NaTlCr4O8 (space group Pmmn) was studied in r²SCAN, where its net magnetization equals 0.00 μB per atom.

Within r²SCAN, Cd₃Hg₃STe₅ (space group Pmmm, #47) is found to have a unit-cell edge length a of 4.182 Å, a lattice constant b of 6.079 Å, a unit-cell edge length c of 12.72 Å, a density of 8.264 g cm⁻³, a mean NN distance of 2.924 Å and a smallest first-neighbour distance of cadmium of 2.761 Å.

HfNb3Si4 (space group Pmmn) was studied in r²SCAN (remark: doubtful: it includes the strain energy of another functional's geometry), where its E_form equals -0.36 eV/atom.

Within DFT-LDA, Ca2NH (space group P-6m2) (at 6 GPa) is found to have a mean atomic volume of 15.6 Å³/atom. In the lab, Ca2NH (Fd-3m) at ambient pressure shows a volume of 16.28 Å³/atom (293 K, diffraction).

Cd₄SeTe₃ (space group P4/mmm, #123) was studied in GGA-PBEsol, where its density equals 7.286 g cm⁻³, its mean NN distance equals 2.891 Å, its unit-cell edge length a equals 4.183 Å, its unit-cell edge length c equals 11.87 Å and its average of the 6 shortest interatomic distances from the Cd site equals 2.962 Å.

Within LAK, an isolated sheet of ScSbSeTe₂ is found to have an E_form of -0.73 eV/atom.

Within LAK, Al₄AsN₃ (space group Cm, #8) (remark: doubtful: it includes the strain energy of another functional's geometry) is found to have an E_form of -0.92 eV/atom.

Within GGA-PBEsol, Sn2GeSiO8 (space group Cmmm) is found to have a bulk modulus K of 226 GPa.

Within r²SCAN, W₃Nb₃C₂N₄ (space group Cm, #8) (under biaxial strain of +0.75% in the (001) plane) is found to have a density of states within about 0.4 eV of the Fermi energy of 0.152 states/eV per atom, an energy relative to the unstrained structure of 2.657 meV atom⁻¹ and an average in-plane stress (σxx + σyy)/2 (tensile > 0) of 5.355 GPa.

Within SevenNet-l3i5 (machine-learned potential), TaAlO₄ (space group Cmmm, #65) is found to have a mean atomic volume of 10.6 Å³/atom. Experiment gives TaAlO4 (C2/m) a volume of 11.73 Å³/atom (diffraction).

Within GGA-PBE, Ga2Cu (space group P4/mmm) (remark: doubtful) is found to have a Fermi velocity averaged over the Fermi surface of 10.68 10⁵ m/s.

Hf (space group Fm-3m) was studied in r²SCAN, where its density of states within about 0.2 eV of the Fermi energy equals 1.338 states/eV per atom, its Fermi velocity averaged over the Fermi surface equals 4.624 10⁵ m/s, its shear modulus (VRH average) equals 49.84 GPa, its Young's modulus E in the Hill approximation equals 129.2 GPa, its elastic constant C11 equals 143.5 GPa and its elastic constant C12 equals 86.47 GPa. When Hf (hcp, P63/mmc) is measured, the shear modulus is 56 GPa (polycrystal, 298 K) and the Young's modulus is 138 GPa.